Calculated properties

FeOCl in Pmmn, #59 was studied in r²SCANh, where its a equals 3.311 Å, its cell parameter along the b axis equals 3.755 Å and its c equals 8.177 Å. In the lab, it shows a = 3.302, b = 3.78, c = 7.917 Å (diffraction, on the paper's own axes). Within PBE+D3, CsBiGeS4 in P21/c, #14 is found to have an a of 6.539 Å, a cell parameter along the b axis of 6.800 Å, a c of 19.048 Å and a unit-cell angle β of 111.47 degrees. Within revTPSS, Bi3O4Cl in C2/c, #15 is found to have an a of 19.257 Å, a cell parameter along the b axis of 5.693 Å, a c of 5.700 Å and a unit-cell angle β of 106.50 degrees. Within BLYP, Cs2ZnGe3Se8 in P212121, #19 (remark: it relaxed far from the starting structure) is found to have an a of 7.905 Å, a cell parameter along the b axis of 14.735 Å and a c of 18.527 Å. In experiments on it, a = 7.576, b = 12.619, c = 17.654 Å (293 K, diffraction, on the paper's own axes). wurtzite AlN in P63mc was studied in r²SCAN+D4, where its a equals 3.099 Å and its c equals 4.963 Å. Experimentally, it has a = 3.11 Å (hP4). cubic KNbO3 was studied in vdW-DF2, where its a equals 4.077 Å. Experimentally, it has a = 4.023 Å (cubic). Within LDA, UN in Fm-3m is found to have an a of 4.786 Å. In the lab, UN (Fm-3m) shows a = 4.892 Å (NaCl type, X-ray diffraction). Within BLYP, NiSO4·H2O in C2/c, #15 is found to have an a of 6.873 Å, a cell parameter along the b axis of 7.887 Å, a c of 7.606 Å and a unit-cell angle β of 115.82 degrees. As measured, it has a = 6.829, b = 7.605, c = 7.463 Å (monoclinic kieserite type (alpha), single crystal, 293 K, C2/c setting, single-crystal XRD, on the paper's own axes). cubic perovskite CaZrO3 was studied in GGA-PBEsol, where its a equals 4.098 Å. Experiment gives it a = 4.02 Å (diffraction). UAs2 in P4/nmm was studied in vdW-DF3-opt2, where its a equals 3.948 Å and its c equals 8.026 Å. In experiments on UAs2 (P4/nmm), a = 3.954, c = 8.116 Å (Cu2Sb type (C38), X-ray powder diffraction). MnNi intermetallic in P4/mmm, #123 was studied in AM05, where its a equals 2.491 Å and its c equals 3.549 Å. Measurements on it find a = 2.6, c = 3.55 Å (L1_0, small primitive tetragonal cell). NdAlGe in I41md was studied in rev-vdW-DF2, where its a equals 4.245 Å and its c equals 14.702 Å. Measurements on it find a = 4.226, c = 14.604 Å (tetragonal LaPtSi type, 20 K, neutron powder diffraction). ErCl3 in C2/m was studied in HSE, where its a equals 6.877 Å, its cell parameter along the b axis equals 11.910 Å, its c equals 7.271 Å and its unit-cell angle β equals 107.84 degrees. Within GGA-PBEsol, delafossite AgInO2 in R-3m is found to have an a of 3.282 Å and a c of 18.810 Å. Experiment gives it a = 3.277, c = 18.878 Å (diffraction). Within rev-vdW-DF2, calciotantite (CaTa4O11) is found to have an a of 6.237 Å and a c of 12.340 Å. Experiment gives it a = 6.23, c = 12.22 Å (calciotantite). Within revPBE+D3, beryllonite (NaBePO4) is found to have an a of 8.133 Å, a cell parameter along the b axis of 7.775 Å, a c of 16.383 Å and a unit-cell angle β of 119.71 degrees. Within r²SCAN+rVV10, lacunar spinel GaMo4S8 in F-43m, #216 is found to have an a of 9.749 Å. When it is measured, a = 9.74 Å (diffraction). strontium iron arsenide (SrFe2As2) in I4/mmm, #139 was studied in B3LYP, where its a equals 4.050 Å and its c equals 13.172 Å. As measured, it has a = 3.929, c = 12.317 Å. TeI4 in I41/amd was studied in vdW-DF-cx, where its a equals 16.734 Å and its c equals 11.640 Å. As measured, it has a = 16.12, c = 11.2 Å (tetragonal, X-ray diffraction). Within PBE0, lead bismuth selenide (Pb7Bi4Se13) in C2/m, #12 is found to have an a of 14.194 Å, a cell parameter along the b axis of 4.246 Å, a c of 23.905 Å and a unit-cell angle β of 96.75 degrees. As measured, it has a = 13.991, b = 4.262, c = 23.432 Å (300 K, on the paper's own axes). potassium silicide (K4Si23) in Pm-3n, #223 was studied in vdW-DF3-opt2, where its a equals 10.293 Å. When it is measured, a = 10.275 Å (clathrate I). Within r²SCAN0, UAl3 intermetallic in Pm-3m, #221 is found to have an a of 4.288 Å. Experiment gives UAl3 (Pm-3m) a = 4.26 Å (L12). Within HSE, Cs2CdGe3S8 in P212121, #19 is found to have an a of 7.536 Å, a cell parameter along the b axis of 13.592 Å and a c of 17.219 Å. In experiments on it, a = 7.419, b = 12.51, c = 17.084 Å (293 K, diffraction, on the paper's own axes). Within r²SCANh, L21 Ni2NbGa is found to have an a of 5.918 Å. In experiments on Ni2NbGa (Fm-3m), a = 5.958 Å (Cu2MnAl type). thallium tantalum sulfide (Tl3TaS4) in I-43m, #217 was studied in vdW-DF2, where its a equals 8.029 Å. When it is measured, a = 7.67 Å (diffraction). Within GGA-PBEsol, LaVI5O16 in P21/c, #14 is found to have an a of 7.392 Å, a cell parameter along the b axis of 18.001 Å, a c of 12.530 Å and a unit-cell angle β of 124.26 degrees. Within HSEsol, sulvanite Cu3VS4 in P-43m is found to have an a of 5.372 Å. In the lab, it shows a = 5.37 Å (cubic, P-43m cell). lithium palladium boride (Li2Pd3B) in P4332, #212 was studied in HSE, where its a equals 6.771 Å. Experimentally, Li2Pd3B (P4332) has a = 6.753 Å (filled β-Mn type). CdCr2S4 thiospinel was studied in GGA-PBEsol, where its a equals 10.153 Å. As measured, CdCr2S4 (Fd-3m) has a = 10.21 Å (spinel). CaTaO2N in Pmc21, #26 was studied in SCAN, where its a equals 7.759 Å, its cell parameter along the b axis equals 5.547 Å and its c equals 5.663 Å. barium tin sulfide (Ba8Sn4S15) in Pca21, #29 was studied in r²SCAN+rVV10, where its a equals 28.713 Å, its cell parameter along the b axis equals 8.502 Å and its c equals 25.440 Å. alpha-WB in I41/amd was studied in optB86b-vdW, where its a equals 3.136 Å and its c equals 16.931 Å. Experimentally, it has a = 3.12, c = 16.93 Å (Bg).